Calculated properties

Formula & Space group & System & Theory & Remark & Result & observed \\
\hline
tetragonal MgY2SiO6 & I4/m & - & DFT-PBEsol & - & lowest q = 0 optical phonon frequency ν_opt (minus sign if imaginary) -170.8 cm^-1; orientationally averaged electronic relative permittivity εr,∞ 4.343; long-wavelength refractive index n∞ averaged over polarisation directions 2.084; birefringence n∥ − n⊥ relative to the optic axis 0.110 & - \\
orthorhombic Ta5Cu & Cmmm & - & PET-OMat-S (machine-learned potential) & - & lowest q = 0 optical phonon frequency ν_opt (minus sign if imaginary) 75.14 cm^-1 & - \\
trigonal CsMgSbBr6 & P312 & pressure: 3 GPa & DFT-PBEsol & - & cell volume per atom 32 A^3/atom & - \\
cubic Ti6PtAu & Pm-3 & with the lattice vectors of Ti6PtIn & MS-B86bl & - & calculated band-gap energy 0.0 eV & - \\
rhombohedral In3Ga2P3As2 & R3m & - & DFT-r2SCAN & - & cell volume per atom 25 A^3/atom & - \\
monoclinic HfPdSi & C2/m & - & PET-OMAD-S (machine-learned potential) & - & Hill shear modulus 80.54 GPa; Young's modulus E in the Hill approximation 208.2 GPa; ΔE (vs. Pnma phase) 90.51 meV/atom; ν_VRH 0.293; polycrystalline longitudinal sound velocity 5.021 km/s; transverse wave speed cT in a polycrystalline solid 2.717 km/s & - \\
CoSn2 & I4/mcm & - & DFT-r2SCAN & - & unit cell dimension a 6.306 Å; lattice parameter c 5.436 Å; density 9.107 g/cm³; average nearest-neighbor distance 2.715 Å & a = 6.361, c = 5.452 Å (C16 (CuAl2 type), X-ray diffraction) \\
In3P2 & P-3m1 & - & PBEsol+D3 & doubtful & D(E) averaged from about 0.2 eV below to about 0.2 eV above EF 0.346 states/eV per atom & - \\
tetragonal Hf2MnRh & P4/mmm & - & DFT (LDA) & doubtful & average vF 3.290 10⁵ m/s & - \\
cubic V6PtMg & Pm-3 & - & PBEsol+DMFT & - & max. long-lived d moment (PM state) 0.351 Bohr magnetons; largest instantaneous d-shell magnetic moment 1.963 Bohr magnetons; quasiparticle mass renormalisation 1.375 & - \\
orthorhombic Ba6SrCa2Zn3 & Cmm2 & - & BEEF-vdW & - & ΔEf -0.1 eV per atom & - \\
trigonal Ta2CN & P3m1 & -2% isotropic strain within the (0001) plane & DFT-r2SCAN & - & lattice strain Δd/d0 of the (0001) planes 1.786 % & - \\
cubic antiperovskite Sr3SiO & Pm-3m & - & BEEF-vdW & without LO-TO splitting & maximum zone-center phonon frequency (no LO-TO splitting) 281 cm^-1 & - \\
RuNi & P4/nmm & - & DFT-HSE06 & - & calculated band-gap energy 0.0 eV & - \\
Sn6GeSi3 & R3m & - & DFT-HSE06 & - & ΔEf 0.2 eV per atom & - \\
CsRbGeBr4 & I4mm & +2% biaxial strain in the (110) plane & DFT-r2SCAN & - & calculated band-gap energy 1.4 eV & - \\
tetragonal Li3Zn & P4/mmm & - & DFT-r2SCAN & - & density 2.069 g/cm³; average nearest-neighbor distance 2.764 Å; unit cell dimension a 2.962 Å; lattice parameter c 7.888 Å; average of the 12 shortest interatomic distances from the Li site 2.951 Å & - \\
In5P2As3 & I-4m2 & - & DFT-HSE06 & - & calculated Eg^dir 0.738 eV & In5P2As3 (alloy, F-43m): band gap 0.79 eV (film, 77 K, photoluminescence) \\
monoclinic Bi2Se2Te & Cm & - & HSE06+D3(BJ) & - & cell volume per atom 29 A^3/atom & Bi2Se2Te (R-3m): volume 29.43 Å³/atom (diffraction) \\
triclinic La2GdAl3Te6 & P1 & - & MACE-MPA-0 (machine-learned potential) & - & Hill shear modulus 27.80 GPa; Young's modulus E in the Hill approximation 69.48 GPa; maximum zone-centre phonon frequency ω_max of the modelled cell 246.4 cm^-1; energy of mixing ΔE_mix (reference states: LaAlTe2 and GdAlTe2, both in space group Pm) 4.355 meV/atom; ν_VRH 0.250; polycrystalline longitudinal sound velocity 3.692 km/s & - \\
cubic LiPdP & F-43m & - & DFT-HSE06 & - & lowest q = 0 optical phonon frequency ν_opt (minus sign if imaginary) 218.0 cm^-1 & - \\
tetragonal VRh2Pd & P4/mmm & - & DFT-PBEsol & doubtful: the average over energy may be far from the value at the Fermi level itself, and can even change the other way & D(E) averaged from about 0.2 eV below to about 0.2 eV above EF 0.972 states/eV per atom & - \\
ZrMo2O8 & C2/c & -2.25% uniaxial strain along [001], other dimensions held & LC-ωPBE & - & calculated band-gap energy 9.8 eV & - \\
rhombohedral Be2CdZn2Te5 & R3m & - & DFT-PBEsol & - & calculated Eg^dir 1.442 eV & - \\
rhombohedral RuCuAl4 & R-3m & - & rMS-RPBEl & - & D(E) averaged from about 0.2 eV below to about 0.2 eV above EF 0.367 states/eV per atom & - \\
tetragonal PbPtO4 & I41md & with the lattice vectors of SnPtO4 & DFT-HSE06 & without LO-TO splitting & maximum zone-center phonon frequency (no LO-TO splitting) 843 cm^-1 & - \\
Mg2Zn2SeTe3 & P-4m2 & +0.75% shear strain between [100] and [001] & r2SCAN+SOC & - & calculated band-gap energy 2.0 eV & - \\
MgCdB4 & Pmmm & - & BEEF-vdW & - & D(E) averaged from about 0.4 eV below to about 0.4 eV above EF 0.215 states/eV per atom; energy of mixing ΔE_mix (reference states: MgB2 and CdB2, both in space group P6/mmm) 23.43 meV/atom & - \\
tetragonal tungstia & P-421m & -1.5% isotropic strain within the (001) plane & DFT-HSE06 & - & lowest q = 0 optical phonon frequency ν_opt (minus sign if imaginary) -83.21 cm^-1 & - \\
β-Ti3Au & Pm-3n & - & DFT-r2SCAN & - & D(E) averaged from about 0.2 eV below to about 0.2 eV above EF 0.896 states/eV per atom; Hill shear modulus 77.23 GPa; Young's modulus E in the Hill approximation 197.6 GPa; C11 270.4 GPa; C12 88.99 GPa; C44 69.35 GPa & - \\
CsKCu2Cd2S4 & Cmm2 & - & DFT-HSE06 & - & mean bond length at the K site for 18-fold coordination 3.968 Å & - \\
wurtzite CdS & P63mc & - & DSH & - & calculated Eg^dir 2.586 eV & band gap 2.4 eV (295 K) \\